DFT results

With DFT (PBEsol), we obtain for Al5PAs4 in I-4 a compression modulus of 75 GPa.

When PbSe (Fm-3m) is measured, the volume is 28.67 Å³/atom (298 K, diffraction). Calculations on clausthalite (lead selenide) with GFN1-xTB (tight binding) yield a V/N of 26.0 Å³ per atom.

Calculations on a (10-11) thin film of magnesium (about 11 Å thick, with Cd for the outermost Mg) with DFT (PBE) yield a DOS near EF (about ±0.2 eV) of 0.437 states/eV per atom.

With MACE-MPA-0 (machine-learned potential), we obtain for KCrSb2S7 in C2 a ΔEf of -0.35 eV/atom.

With r2SCAN meta-GGA, we obtain for the (11-20) surface of silver cobalt oxide in R-3m (7.1 Å film) (remark: doubtful: it includes the strain energy of another functional's geometry) a surface energy σ of 1.69 J/m^2.

In experiments on GaSe (phase not stated), the electron affinity is 3.35 eV. Calculations on a 2D slab of gallium selenide in C2/m (1 layer) with DFT-LDA yield a conduction band minimum below the vacuum level of 3.83 eV.

With PET-OMat-S (machine-learned potential), we obtain for InAlGa3Sb5 in Pm an aggregate compressional wave velocity VP of 3.821 km/s, a speed of sound (shear waves, polycrystal) of 2.204 km/s and a Debye temperature from elastic constants of 231.1 K.

Calculations on HfTiSSe3 in C2/m with r2SCAN+D3(BJ) yield a ΔEf of -1.51 eV/atom.

Calculations on the (11-20) surface of Ca3SSe2 in P-6m2 (10.2 Å film) with HSE06@PBE yield a calculated direct band gap of 3.220 eV.

Calculations on Bi2S2BrCl in Pmn2_1 with LAK yield an electron effective mass of 0.48 mₑ.

Calculations on Cl substituting for O (site 2 of 3) in CrO3 in Ama2 (1 in 24) with DFT-LDA (remark: doubtful: it includes the strain energy of another functional's geometry) yield a ΔE_sub of 0.65 eV.

Calculations on the (11-20) surface of Au3AgIn in P3m1 (6.9 Å film) with DFT (PBE) yield a surface energy σ of 0.67 J/m^2.

With PBE+D3(BJ), we obtain for MoReS4 in Pm a DOS near EF (about ±0.2 eV) of 0.464 states/eV per atom.

Calculations on the (10-10) surface of SiAl2 in P-3m1 (17.2 Å film) with MACE-MPA-0 (machine-learned potential) yield a surface energy σ of 0.75 J/m^2.

Calculations on S replacing C in HfTiCSi in Pmc2_1 (1 in 8) with DFT (PBE) yield a ΔE_sub of -0.27 eV.

With DFT (PBE), we obtain for neutral antisite vanadium on the Ge sublattice in VGe3 in Pm-3n (32-atom cell) (remark: doubtful) an average displacement of first-nearest-neighbor atoms away from the defect site of -0.064 Å and a maximum host-atom displacement of 0.178 Å.

With PBE+D3(BJ), we obtain for Sn3Se2S4 in P-1 a ΔEf of -0.48 eV/atom.

With PBE+D3(BJ), we obtain for O replacing As in indium arsenide in P3m1 (1 in 18) a calculated HOMO-LUMO gap of 0.000 eV.

Calculations on the (001) surface of fcc La in Fm-3m (15.4 Å film) with DFT (PBEsol) yield a surface energy σ of 0.82 J/m^2.

With r2SCAN+D3(BJ)-ATM, we obtain for a 2D slab of GaTeCl in Pnnm (1 layer) a cleavage energy of 0.21 J/m^2.

Calculations on a neutral missing Y atom in YAl2N3 in P-3m1 (24-atom cell, from the pure elements) with DFT (PBE) yield an E_form of 6.13 eV.

With r2SCAN meta-GGA, we obtain for MoTaS4 in P-6m2 a DOS near EF (about ±0.4 eV) of 0.328 states/eV per atom.

With DFT (PBEsol), we obtain for Sn replacing Bi in ScBi2AlO6 in R-3 (1 in 8) a unit cell dimension a of 5.609 Å, a unit cell dimension c of 13.24 Å, an avg. dopant–NN distance (6 neighbors) of 2.302 Å and a ΔV_atom/V_atom of -0.450 %.

Calculations on the (110) surface of Heusler MnNi2Sb in Fm-3m (4.2 Å film) with r2SCAN meta-GGA yield a DOS near EF (about ±0.2 eV) of 0.611 states/eV per atom, a spin polarization ratio near the Fermi energy of -51.10 % and a max. atomic spin moment ms of 4.054 μB.

With revPBE, we obtain for a (0001) film of Ga13C2 (about 12 Å thick) a conduction band minimum below the vacuum level of 3.42 eV.

Calculations on a 2D slab of boron nitride with HSE06 hybrid DFT yield an ionization potential of 6.56 eV.

With r2SCAN meta-GGA, we obtain for Sb replacing S (next to 3 Sn) in HfSn3S8 in R-3m (1 in 32) a total magnetic moment per cell of 1 μB and a max. atomic spin moment ms of 0.232 μB.

Calculations on AlGa3N4 in P-43m with DFT-LDA yield a GaN–AlN mixing energy (F-43m endmembers as reference) of 1.277 meV atom⁻¹.

With DFT-LDA, we obtain for a neutral Si-on-Ge antisite in zinc-blende SiGe in F-43m (32-atom cell, Si-rich) (remark: doubtful: it includes the strain energy of another functional's geometry) an E_form of 0.07 eV.

Measurements on Nb2O5 (phase not stated) find an electron affinity of 4.33 eV. Calculations on the (010) surface of Nb2O5 in Pmmn (19.3 Å film) with DFT (PBE) yield a conduction band minimum below the vacuum level of 4.55 eV.

In the lab, MgGeO3 (Pbca) shows a static permittivity of 6.8 (polycrystal, microwave dielectric measurement). With DFT (PBEsol), we obtain for magnesium metagermanate in R32 a static dielectric constant of 11.4.

With GFN1-xTB (tight binding), we obtain for Al replacing Si in Ge2SiC in P3m1 (1 in 9) a DOS near EF (about ±0.4 eV) of 0.171 states/eV per atom.